Simulation summary

Compound	Space group	Case	Functional	Remark	Result	observed
PbCaBa	Pnma, orthorhombic	Bi atom occupying a Pb lattice site (BiPb), 1-in-8 replacement	r2SCAN	doubtful	net magnetic moment of the simulation cell (spin only) 0.218 Bohr magnetons; maximum spin magnetic moment on a single atom 0.004 Bohr magnetons	-
Ga3InAu4La2	P-4m2, tetragonal	neutral Au vacancy (VAu) (site 3 of 3), 30-atom cell, chemical potentials of the pure elements	r2SCAN	-	formation energy E_f 1.56 eV	-
(010) CdPb5S6 surface	C2/m, monoclinic	6.2-Å-thick slab	r2SCAN	-	computed band-gap energy 0.00 eV	-
Pd3Co	R-3m, rhombohedral	-	PBEsol	-	electronic density of states near the Fermi level (within about 0.2 eV) 1.081 states/eV per atom; ⟨vF⟩ 3.520 10⁵ m/s; spin polarization P close to the Fermi level -49.53 %; maximum spin magnetic moment on a single atom 2.010 Bohr magnetons	Pd3Co (alloy, Fm-3m): ordered moment = 2 μB (for Co, neutron diffuse scattering)
(010) Ga4Cu2YCa surface	Amm2, orthorhombic	10.6-Å-thick slab	r²SCAN+D3(BJ)-ATM	-	surface energy σ 1.46 J/m^2	-
(311) copper germanide surface	Pm-3m, cubic	6.6-Å-thick slab	HSE06	-	work function φ 4.46 eV	Cu3Ge (ε1, orthorhombic, Pmmn): work function = 4.47 eV (film, epitaxial on c-plane sapphire, average, calibrated against HOPG, KPFM)
LaIrAl	-	(010) film, about 8 Å thick (on the ordered crystal's own axes), with In for the outermost Al	MS0	-	work function φ 3.43 eV	-
Sc3Zn2Ga	P4/mmm	neutral Sc-on-Zn antisite, 24-atom cell	r2SCAN	-	average outward displacement of the defect's nearest neighbors 0.100 angstrom; max. displacement of host atoms 0.128 angstrom	-
Pd2PtMn	P4/mmm, tetragonal	neutral Pt vacancy (VPt), cell size N_atoms = 32	PBEsol	-	electronic density of states near the Fermi level (within about 0.4 eV) 0.985 states/eV per atom; spin polarization P close to the Fermi level 20.74 %; net magnetic moment of the simulation cell (spin only) 34.33 Bohr magnetons; maximum spin magnetic moment on a single atom 3.890 Bohr magnetons	-
(010) Al2In3P5 surface	Cm, monoclinic	6.1-Å-thick slab	PBEsol	-	conduction band minimum below the vacuum level 4.86 eV	-
(110) CoMnVSi surface	F-43m, cubic	7.9-Å-thick slab	optPBE-vdW	doubtful: it includes the strain energy of another functional's geometry	surface energy σ 2.27 J/m^2	-
Au5PdCa6	C2/m, monoclinic	Zr atom occupying a Ca lattice site (ZrCa) (next to 6 Au and 2 Pd), 1-in-18 replacement	r2SCAN	-	substitution energy E_sub 0.37 eV	-